Simulation summary

Zr2Se2S (space group Fddd) | r2SCAN+rVV10 | cell volume per atom: 21.9 Å^3/atom
rhombohedral GaMgO₁₂P₃Ti (space group R3c) | r2SCAN+U | cell volume per atom: 11.8 Å^3/atom
orthorhombic B₂Cs₂LaLiO₆ (space group Pbcm) | r2SCAN meta-GGA | cell volume per atom: 15.9 Å^3/atom; vs experiment: volume 15.85 Å³/atom (296 K, diffraction)
orthorhombic CaPtSn (space group Pnma) | r2SCAN meta-GGA | cell volume per atom: 22.4 Å^3/atom
orthorhombic perovskite GaHoO₃ | r2SCAN+rVV10 | cell volume per atom: 10.8 Å^3/atom
gamma′-AlNi₃ (space group Pm-3m) | r2SCAN meta-GGA | cell volume per atom: 11.0 Å^3/atom
X2-Y2SiO5 (space group C2/c) | r2SCAN+rVV10 | cell volume per atom: 13.2 Å^3/atom; vs experiment: volume 13.32 Å³/atom (diffraction)
K2TeOF4 (space group Cmcm) | r2SCAN+rVV10 | cell volume per atom: 16.8 Å^3/atom; vs experiment: volume 17.95 Å³/atom (diffraction)
orthorhombic Bi₂Nd (space group Cmcm), non-spin-polarized | r2SCAN+rVV10 | cell volume per atom: 30.6 Å^3/atom
rhombohedral As₂BaCa₂O₈ (space group R-3) | HSE06 hybrid DFT | cell volume per atom: 13.6 Å^3/atom
orthorhombic CuSe₃TlZr (space group Cmcm) | r2SCAN meta-GGA | cell volume per atom: 24.1 Å^3/atom
tetragonal AlBCu₂S₄ (space group I-4) | r2SCAN meta-GGA | cell volume per atom: 16.2 Å^3/atom
hexagonal N₂Sc₃Si (space group P6₃/mmc) | r2SCAN meta-GGA | cell volume per atom: 13.8 Å^3/atom
Sc5Te3 (space group P63/mcm) | r2SCAN meta-GGA | cell volume per atom: 22.7 Å^3/atom
rhombohedral Se₆Si₅ (space group R-3m), non-spin-polarized | r2SCAN+D4 | cell volume per atom: 24.9 Å^3/atom
CaHg2Bi (space group I4/mmm) | r2SCAN meta-GGA | cell volume per atom: 26.8 Å^3/atom
orthorhombic As₃Ni₂Ti₄ (space group Amm2) | r2SCAN+rVV10 | cell volume per atom: 14.2 Å^3/atom
rhombohedral HgPb₂Sb₂ (space group R-3m) | vdW-DF3-opt2 | cell volume per atom: 30.5 Å^3/atom
tetragonal Pt₈V (space group I4/mmm) | r2SCAN meta-GGA | cell volume per atom: 15.0 Å^3/atom
tetragonal Mn₇Pd₉ (space group I4/mmm) | r2SCAN meta-GGA | cell volume per atom: 14.8 Å^3/atom
rhombohedral O₁₂RuY₆ (space group R-3) | r2SCAN meta-GGA | cell volume per atom: 13.4 Å^3/atom
trigonal As₂K₂O₈Ti (space group P-3) | HSE06 hybrid DFT | cell volume per atom: 16.2 Å^3/atom
trigonal Ca₂NTl₂ (space group P-3m1) | rev-vdW-DF2 | cell volume per atom: 23.4 Å^3/atom
shandite Ni₃S₂Sn₂ | r2SCAN+rVV10 | cell volume per atom: 16.0 Å^3/atom; vs experiment: volume 16.25 Å³/atom (diffraction)